Simulation summary

Formula & Space group & System & experiment & Method & Remark & Electron affinity (EA) [eV] \\
\hline
3C-gallium phosphide & - & (110) surface, 7.7 Å film & electron affinity 3.45 eV (single crystal, (110) face, cleaved surface, approximate preliminary value, photoemission) & DFT-PBE & - & 4.05 \\
alpha-cristobalite silica & - & (100) surface, 10.1 Å film & SiO2 (phase not stated): electron affinity 0.9 eV & DFT-PBE & - & 4.45 \\
Sn3S2Se4 & - & sheet & - & SCAN & doubtful & 5.30 \\
SnGeS2 & Cm & (010) surface, 7.7 Å film & - & DFT (r2SCAN) & - & 3.80 \\
orthorhombic Bi$_{4}$O$_{4}$Cl$_{3}$Br & Amm2, orthorhombic & 2D sheet, 2 layers & - & hybrid DFT (HSE06) & - & 4.59 \\
2H-MoTe2 & P63/mmc & sheet, 1 layer & MoTe2 (P63/mmc): electron affinity 4.14 eV (film, 5.6 nm, UPS valence edge combined with the Tauc gap) & DFT (LDA) & - & 4.04 \\
rhombohedral In$_{4}$AlP$_{3}$As$_{2}$ & R3m, rhombohedral & (11$\bar{2}$0) surface, 8.3 Å film & - & r2SCAN+rVV10 & - & 3.93 \\
monoclinic GeSiO$_{4}$ & P2$_{1}$/c, monoclinic & (010) surface, 4.4 Å film & - & revPBE+D3 & - & 5.26 \\
YAlO$_{3}$ (yttrium orthoaluminate) & - & (11$\bar{2}$0)-oriented film, about 8 Å thick (on the ordered crystal's own axes), with Se for the outermost O & - & BLYP & - & 4.07 \\
orthorhombic Ge$_{2}$N$_{2}$O & Cmc2$_{1}$, orthorhombic & (010) surface, 5.8 Å film & - & DFT (LDA) & - & 5.04 \\
rhombohedral CdZnTe$_{2}$ & R3m, rhombohedral & (11$\bar{2}$0) surface, 4.5 Å film & - & PBE+D3(BJ) & - & 2.96 \\
tetragonal zirconia & - & (100) surface, 7.2 Å film & ZrO2 (phase not stated): electron affinity 2.07 eV & DFT-PBEsol & - & 2.53 \\
monoclinic HfZrO$_{4}$ (HZO) & P2$_{1}$/m, monoclinic & (010) surface, 7.1 Å film & - & DFT-PBEsol & - & 2.36 \\
NaSi2N3 & Cmc21 & (110) surface, 9.5 Å film & - & DFT-PBE & - & 1.30 \\
monoclinic InGa$_{4}$PSb$_{4}$ & Cm, monoclinic & (010) surface, 4.3 Å film & - & PBEsol+D3(BJ) & - & 3.67 \\
anhydrite (calcium sulfate) & - & (100) surface, 3.5 Å film & - & LAK & - & 1.75 \\
AsSbSe2Te & R3m & sheet, 3 layers & - & DFT (LDA) & doubtful & 5.05 \\
rhombohedral NaBiSSe & R3m, rhombohedral & (11$\bar{2}$0) surface, 6.1 Å film & - & HSE06@PBE & - & 3.75 \\
rhombohedral GaAlPSb & R3m, rhombohedral & (11$\bar{2}$0) surface, 8.3 Å film & - & DFT (LDA) & - & 4.19 \\
cubic SnSe$_{2}$ (tin diselenide) & Fd$\bar{3}$m, cubic & (001) surface, 11.1 Å film & SnSe2 (P-3m1): electron affinity 5.18 eV (n-type) & revPBE & - & 5.26 \\
4H-Ge & P63/mmc & (0001) surface, 6.7 Å film, hydrogen-capped & - & DFT (LDA) & - & 4.09 \\
GaAlNAs & P3m1 & (11-20) surface, 7.1 Å film & - & DFT-PBEsol & - & 4.49 \\
wurtzite-derived magnesium germanium nitride & - & (010) surface, 16.6 Å film & - & DFT (LDA) & - & 3.71 \\
Bi$_{2}$Te$_{3}$ (bismuth telluride) & - & neutral vacant Te site (VTe) (3-fold site) in a sheet, 35-atom cell & - & DFT-PBE & - & 4.38 \\
Li3Bi & - & (0001) film, about 8 Å thick & - & PBEsol+D3(BJ) & - & 2.17 \\
HfZrS4 & - & sheet & - & DFT-PBE & - & 5.24 \\
rhombohedral Ga$_{2}$NAs & R3m, rhombohedral & (11$\bar{2}$0) surface, 5.4 Å film & - & DFT (r2SCAN) & - & 4.51 \\
trigonal Al$_{2}$CS & P3m1, trigonal & (11$\bar{2}$0) surface, 6.9 Å film & - & DFT-PBE & - & 3.32 \\
rhombohedral CdZn$_{4}$S$_{4}$Se & R3m, rhombohedral & (11$\bar{2}$0) surface, 3.9 Å film & - & DFT-PBEsol & - & 3.50 \\
hexagonal cadmium telluride & - & (10$\bar{1}$0) surface, 12.1 Å film & CdTe (cubic, F-43m): electron affinity 4.28 eV & revPBE & - & 3.90 \\
AlCl3 & C2/m & 2D form, 2 monolayers & - & hybrid DFT (HSE06) & - & 2.02 \\
tetragonal WV$_{2}$MoO$_{10}$ & P$\bar{4}$, tetragonal & 2D sheet, 2 layers & - & DFT-PBE & - & 5.68 \\